Calculated properties

| formula | symmetry | experiment | theory | result |
|---|---|---|---|---|
| hcp Li | - | Li (Im-3m): longitudinal speed of sound = 6000 m/s, transverse speed of sound = 2820 m/s (at 12 MHz); Li (bcc, Im-3m): Poisson's ratio = 0.36 (polycrystal, derived from measured elastic moduli) | r2SCAN | directionally averaged resistivity–mean free path product 9.769 10⁻¹⁶ Ω m²; resistivity–mean free path product in the basal plane 9.609 10⁻¹⁶ Ω m²; ρ × λ parallel to the c axis 10.11 10⁻¹⁶ Ω m²; ν_VRH 0.316; isotropic aggregate VP 6.072 km s⁻¹; polycrystalline shear wave velocity 3.150 km s⁻¹ |
| δ′-NbN | P63/mmc | NbN (hexagonal epsilon-NbN, P63/mmc): Poisson's ratio = 0.272 (ceramic, 300 K, ultrasonic interferometry), longitudinal speed of sound = 8.77 km/s (ceramic, 300 K, ultrasonic interferometry), transverse speed of sound = 4.91 km/s (ceramic, 300 K, ultrasonic interferometry) | r2SCAN | directionally averaged resistivity–mean free path product 25.08 10⁻¹⁶ Ω m²; resistivity–mean free path product in the basal plane 28.73 10⁻¹⁶ Ω m²; ρ × λ parallel to the c axis 20.00 10⁻¹⁶ Ω m²; ν_VRH 0.238; isotropic aggregate VP 8.600 km s⁻¹; polycrystalline shear wave velocity 5.043 km s⁻¹ |
| RuIrAgMo intermetallic | P3m1, no. 156 | - | PBEsol | directionally averaged resistivity–mean free path product 7.643 10⁻¹⁶ Ω m²; resistivity–mean free path product in the basal plane 6.165 10⁻¹⁶ Ω m²; ρ × λ parallel to the c axis 14.68 10⁻¹⁶ Ω m²; ν_VRH 0.332; isotropic aggregate VP 5.176 km s⁻¹; polycrystalline shear wave velocity 2.598 km s⁻¹ |
| bct Sn | I4/mmm | Sn (I41/amd): Poisson's ratio = 0.33 (293 K, annealed), longitudinal speed of sound = 3.32 km/s (298 K), transverse speed of sound = 1670 m/s (298 K, rolled) | RPBE | directionally averaged resistivity–mean free path product 6.811 10⁻¹⁶ Ω m²; resistivity–mean free path product in the basal plane 6.635 10⁻¹⁶ Ω m²; ρ × λ parallel to the c axis 7.194 10⁻¹⁶ Ω m²; ν_VRH 0.437; isotropic aggregate VP 2.481 km s⁻¹; polycrystalline shear wave velocity 0.830 km s⁻¹ |
| α-Ti | - | Poisson's ratio = 0.34 (hcp), longitudinal speed of sound = 6.1 km/s (isotropic), transverse speed of sound = 3.12 km/s (at room temperature) | PBEsol | directionally averaged resistivity–mean free path product 11.42 10⁻¹⁶ Ω m²; resistivity–mean free path product in the basal plane 12.39 10⁻¹⁶ Ω m²; ρ × λ parallel to the c axis 9.872 10⁻¹⁶ Ω m²; ν_VRH 0.332; isotropic aggregate VP 6.150 km s⁻¹; polycrystalline shear wave velocity 3.086 km s⁻¹ |
| AuPdIn intermetallic | F-43m, no. 216 | - | PBEsol | directionally averaged resistivity–mean free path product 8.753 10⁻¹⁶ Ω m² |
| niobium arsenide (NbAs) | P6_3/mmc, no. 194 | - | r2SCAN | directionally averaged resistivity–mean free path product 24.74 10⁻¹⁶ Ω m²; resistivity–mean free path product in the basal plane 24.87 10⁻¹⁶ Ω m²; ρ × λ parallel to the c axis 24.48 10⁻¹⁶ Ω m²; ν_VRH 0.326; isotropic aggregate VP 5.524 km s⁻¹; polycrystalline shear wave velocity 2.808 km s⁻¹ |
| Ta2Ag intermetallic | P-3m1, no. 164 | - | PBEsol | directionally averaged resistivity–mean free path product 8.801 10⁻¹⁶ Ω m²; resistivity–mean free path product in the basal plane 14.95 10⁻¹⁶ Ω m²; ρ × λ parallel to the c axis 4.829 10⁻¹⁶ Ω m²; ν_VRH 0.371; isotropic aggregate VP 4.066 km s⁻¹; polycrystalline shear wave velocity 1.843 km s⁻¹ |
| alpha-MoB2 | P6/mmm, no. 191 | - | PBEsol | directionally averaged resistivity–mean free path product 5.177 10⁻¹⁶ Ω m²; resistivity–mean free path product in the basal plane 5.537 10⁻¹⁶ Ω m²; ρ × λ parallel to the c axis 4.583 10⁻¹⁶ Ω m²; ν_VRH 0.267; isotropic aggregate VP 8.585 km s⁻¹; polycrystalline shear wave velocity 4.839 km s⁻¹ |